Pu3Zn22 (I41/amd): calculated and measured properties

Density. In the lab it is 8.71 g/cm³ (X-ray density, X-ray diffraction). Calculations give 9.01 g/cm³ with r2SCAN.

Volume. In the lab it is 16.59 Å³/atom (diffraction). Calculations give 16.01 Å³/atom with r2SCAN.